DFT results

Ni3Sb in Pmmn by SCAN (remark: doubtful: it includes the strain energy of another functional's geometry) → formation energy per atom -0.12 eV atom⁻¹; vs expt.: formation enthalpy = -75.3 kJ/mol (δ)
MoNbS₄, 2D form, uniaxial ΔL/L0 = +0.75% along the in-plane direction orthogonal to a shortest lattice vector by PW91 → mean density of states in a window of roughly ±0.2 eV centred on EF 0.481 states/eV per atom
ScGaP2O8 in P-4 by DFT (PBEsol) → unit-cell parameter a 5.171 Å, lattice constant c 7.720 Å, mass density 2.450 g cm⁻³, mean nearest-neighbor separation 1.599 Å, smallest first-neighbour distance of scandium 1.954 Å, first-shell Sc bond distance (max.) 1.954 Å
cubic AlCs₃F₆ in Fm3̄m by DFT (PBE) (remark: without LO-TO splitting) → ω_max(Γ) 517 cm-1
rhombohedral InCuO₃ in R3m by SevenNet-l3i5 (machine-learned potential) → mean atomic volume 11.7 Å³ per atom
MnTiO3 in R3c, -3% biaxial strain in the (0001) plane by DFT (r2SCAN) → max. atomic spin moment ms 4.360 Bohr magnetons, energy difference ΔE with respect to the unstrained lattice 22.00 meV per atom, average in-plane stress (σxx + σyy)/2 (tensile > 0) -10.92 GPa; vs expt.: unstrained MnTiO3 (R3c): ordered moment = 3.9 μB (for Mn, at 2 K, by neutron diffraction)
GeSb₂Se₄, 2D form by revPBE (remark: doubtful) → IP 5.60 eV
BeZn3Te4 in P3m1, +5.4% shear strain between [1-100] and [0001] by hybrid DFT (HSE06) → theoretical bandgap 2.49 eV